- 2H-SiC [#186], uniaxial strain ε = +0.5% along [0001]: MACE-MPA-0+D3(BJ) (machine-learned potential) mean atomic volume 10.4 A^3/atom; vs experiment: unstrained SiC (P63mc): volume 10.34 Å³/atom (diffraction)
- BaSrHfTiO$_{6}$ [#129], (001) biaxial strain, ε = -1.5%: r2SCAN meta-GGA mean atomic volume 13.1 A^3/atom
- Sr$_{2}$MnO$_{4}$ [#139], [100]–[001] shear strain: +2.25%: SevenNet-l3i5 (machine-learned potential) strain energy 1.178 meV per atom, shear component of the stress tensor 1.253 GPa
- TiPdGe [#189]: DFT (PBE) (remark: doubtful) DOS near E$_{F}$ (about ±0.2 eV) 0.497 states/eV per atom